First-principles data

crystal; symmetry; system; theory; remark; result; lab value
ScSnTe; P4/nmm; +1% biaxial strain parallel to (001); LDA; without LO-TO splitting; maximum zone-center phonon frequency (no LO-TO splitting) 201 cm^-1; -
orthorhombic molybdenum monoboride; -; +2.4% biaxial strain parallel to (100); r²SCAN; -; cell volume per atom 11 Å3/atom; unstrained MoB (I41/amd): volume = 10.23 Å³/atom (diffraction)
Ag2BaF8Ti; P2/m; biaxially strained by +1.5% in the (100) plane, cell otherwise fixed; TASK; -; theoretical band gap 2.5 eV; -
Cd4SSe3Te2Zn2; C2; -; B1WC; -; theoretical band gap 1.3 eV; -